r2SCAN predicts that CdMg3S3Te (P3m1) (+2% biaxial strain in the (0001) plane) has an electron effective mass m* of 0.25 m_e.
GLLB-SC predicts that cubic cadmium selenide (F-43m) (on the lattice of CdS) has an electron effective mass m* of 0.11 m_e. Experiment gives CdSe (F-43m) an electron mass of 0.119 m_e (film, doped, 10.5 nm, 4.2 K, cyclotron resonance).
PBE+D3 predicts that cubic LaAlO3 (Pm-3m) (+3% uniaxial strain along [110], other dimensions held) has an electron effective mass m* of 0.56 m_e.
PBEsol predicts that cubic potassium tantalate (+2.4% biaxial strain in the (111) plane, other dimensions held) (remark: doubtful: the result may have an error that comes from the set-up or the analysis) has an electron effective mass m* of 0.41 m_e. Experiment gives unstrained KTaO3 (perovskite, Pm-3m) an electron mass of 0.69 m_e.
PBEsol gives orthorhombic Al2Ga3N5 (Imm2) an electron effective mass m* of 0.22 m_e.
PBE+D4 predicts that monoclinic Hg3S2Se (C2) has an electron effective mass m* of 0.72 m_e.
mBJ gives rhombohedral BiCsF4 (R-3m) (at 6 GPa) (remark: doubtful) an electron effective mass m* of 1.26 m_e.
r2SCAN predicts that tetragonal sodium bismuth titanate (P4mm) (remark: doubtful: it relaxed to a cell whose proportions differ from the given one's by over 8%) has an electron effective mass m* of 0.95 m_e.
PBE gives wurtzite aluminum nitride (P6_3mc) (+1% uniaxial strain along [0001]) an electron effective mass m* of 0.29 m_e.
PBEsol predicts that monoclinic As4Ba3Sn2 (P2_1/c) (+3.6% uniaxial strain along [001]) (remark: doubtful: the k-points may have missed a band edge, or a crossing of bands) has an electron effective mass m* of 0.58 m_e.
mBJ gives rhombohedral HfLi8O6 (R-3) (on the lattice of Li8CeO6) (remark: doubtful) an electron effective mass m* of 2.31 m_e.
PBEsol gives CsSbO2 (C2/c) an electron effective mass m* of 0.94 m_e.
PBEsol+D3(BJ) predicts that Ga5PAs4 (Cm) has an electron effective mass m* of 0.05 m_e.
r2SCAN+rVV10 gives trigonal Cd4S2SeTe (P3m1) an electron effective mass m* of 0.11 m_e.
PBEsol predicts that alpha-gallium oxide (R-3c) (+1% uniaxial strain along [0001]) has an electron effective mass m* of 0.22 m_e. Experiment gives Ga2O3 (alpha (corundum, rhombohedral), R-3c) an electron mass of 0.316 m_e (film, along c, infrared ellipsometry).
LDA gives trigonal AlAsIn3P3 (P3m1) (-0.75% uniaxial strain along [0001]) an electron effective mass m* of 0.05 m_e.